compound  space group  case  functional  remark  result  expt.
Y4HfN5  I4/m  (110) surface, 10.7 Å film  HSE12s  doubtful: it includes the strain energy of another functional's geometry  surface formation energy 1.9 J/m2  -
LiLa2ReO6  P21/c  (010) surface, 8.5 Å film  HSE06  -  surface formation energy 1.1 J/m2  -
barium silver bismuth arsenide BaAg2BiAs  P4/nmm, No. 129  Rb_Ba center, 1 of 8 replaced  HSE03  -  DOS within ~0.4 eV of E_F 0.244 states/eV per atom  -
lithium scandium hafnium oxide LiScHf2O6  R3, No. 146  Co_Li center, 1 of 4 replaced  RS-DDH  doubtful  theoretical width of the largest electronic gap close to E_F 3.265 eV  -
MgAl2GeN4  Pm, No. 6  As_N center (next to 1 Al, 1 Ge and 2 Mg), 1 of 16 replaced  MACE-MPA-0 (machine-learned potential)  -  substitutional energy 4.6 eV  -
strontium palladium germanide Sr2PdGe2  C2/m, No. 12  (010)-oriented surface, thickness t = 6.6 Å  SevenNet-l3i5 (machine-learned potential)  -  surface formation energy 0.7 J/m2  -
PuBr3 (plutonium(III) bromide)  Cmcm, No. 63  neutral Br_Pu center, periodic cell with 24 atoms  PBEsol+U  doubtful  DOS within ~0.4 eV of E_F 0.637 states/eV per atom; spin polarization near the Fermi level 19.72 %  -
Au5Ag5Sn2 intermetallic  C2/m, No. 12  Ga_Sn center, 1 of 6 replaced  SOGGA11  doubtful: it includes the strain energy of another functional's geometry  substitutional energy 0.2 eV  -
(010) In2Ga3As2Sb3 surface  Imm2, No. 44  thickness t = 8.6 Å  HSE06  -  theoretical band gap E_g 1.0 eV  -
PuTe  Fm-3m  (110) surface, 6.5 Å film  mBEEF  -  DOS within ~0.2 eV of E_F 3.517 states/eV per atom; spin polarization near the Fermi level 100 %; maximum local spin moment 5.845 μ_B  -
lanthanum gold zinc germanide LaAuZn2Ge  I4mm, No. 107  (100)-oriented surface, thickness t = 4.2 Å  HSE06  -  electron work function 3.9 eV  -
GeS2 (germanium(IV) sulfide)  Fdd2, No. 43  In_Ge center (site 1 of 2), 1 of 12 replaced  HSE06  -  theoretical width of the largest electronic gap close to E_F 3.209 eV; theoretical highest occupied to lowest unoccupied eigenvalue gap 0.000 eV; total spin moment m_s of the cell 1 μ_B; maximum local spin moment 0.130 μ_B  undoped GeS2 (phase not stated): band gap = 3.4 eV
LaAg2Al2 intermetallic  P4/nmm, No. 129  neutral V_Al center (5-fold site), relative to the pure elements, supercell of 40 atoms  r²SCAN-L  doubtful: it includes the strain energy of another functional's geometry  defect formation enthalpy ΔH_f 1.3 eV  -
iron germanide Fe3Ge2  R-3m, No. 166  (10-11)-oriented surface, thickness t = 8.3 Å  MACE-MPA-0 (machine-learned potential)  -  surface formation energy 1.3 J/m2  -
hafnium titanium carbide Hf5TiC6  P-3m1, No. 164  neutral V_C center (site 3 of 3), periodic cell with 36 atoms  r²SCAN  -  DOS within ~0.4 eV of E_F 0.121 states/eV per atom  -
BaPdGeSi2  I4mm, No. 107  -  r²SCAN  -  a-axis length 4.457 angstrom; unit-cell edge length c 10.40 angstrom  -
ordered In0.8Ga0.2As  Cm, No. 8  neutral In_As center (site 3 of 5), relative to the pure elements, supercell of 30 atoms  PBEsol  doubtful  defect formation enthalpy ΔH_f 2.0 eV  -
Hf6Zn5CoN2  R-3m  far pair  r²SCAN+SOC  -  DOS within ~0.4 eV of E_F 0.498 states/eV per atom  -
Mn2CrGeS6  R3, No. 146  neutral V_S center (site 2 of 2), relative to the pure elements, supercell of 30 atoms  PBEsol  -  defect formation enthalpy ΔH_f 2.1 eV  -
Y2Hf3Zn2 intermetallic  R3m, No. 160  In_Zn center (next to 4 Hf, 4 Y and 3 Zn), 1 of 8 replaced  TM  -  DOS within ~0.4 eV of E_F 0.724 states/eV per atom  -
PbFCl-type dysprosium oxide chloride  -  -  r²SCAN  -  maximum local spin moment 4.905 μ_B  ordered moment = 10.1 μB (tetragonal PbFCl-type, for Dy, 3.5 K, powder neutron diffraction)
(100) ordered Mg0.5Zn0.5O surface  Pmmn, No. 59  thickness t = 6.0 Å  PBEsol  -  conduction band minimum below the vacuum level 4.0 eV  -
CaNiAgGe  P4/nmm  Si substituting for Ge, 1 in 8  GAM  doubtful: it includes the strain energy of another functional's geometry  substitutional energy -0.3 eV  -
scheelite-type yttrium vanadate  -  neutral Y_V center, relative to the pure elements, supercell of 24 atoms  PBEsol  -  defect formation enthalpy ΔH_f 3.4 eV  -
(010) Y6CuSe3S2 surface  C2/m, No. 12  thickness t = 17.8 Å  HSE06  -  DOS within ~0.2 eV of E_F 0.252 states/eV per atom  -
Zr8Au intermetallic  I4/mmm, No. 139  (100)-oriented surface, thickness t = 9.5 Å  HISS  -  DOS within ~0.2 eV of E_F 0.815 states/eV per atom  -
La2Ni4GeSb3  P-4m2, No. 115  Bi_Sb center (4-fold site), 1 of 12 replaced  PET-MAD-S 1.6 (machine-learned potential)  -  substitutional energy 0.9 eV  -
PdSe6Br2  P-1, No. 2  neutral V_Se center (site 3 of 3), relative to the pure elements, supercell of 27 atoms  r²SCAN+D3(BJ)-ATM  -  defect formation enthalpy ΔH_f 0.8 eV  -
CrP2 (chromium diphosphide)  -  (100)-oriented film, around 7 angstroms thick, outermost chromium swapped out for tungsten  BEEF-vdW  -  electron work function 4.8 eV  -
niobium hafnium oxide Nb3HfO8  Pmmm, No. 47  -  SevenNet-0 (machine-learned potential)  -  E_f -2.7 eV atom⁻¹  -
InPO4 (indium(III) phosphate)  I41/amd, No. 141  Ti_In center, 1 of 8 replaced  r²SCAN-L  -  total spin moment m_s of the cell 1 μ_B; maximum local spin moment 0.903 μ_B  -
lead tin selenide Pb2SnSe3  C2/m, No. 12  -  PBEsol  -  E_f -0.5 eV atom⁻¹  -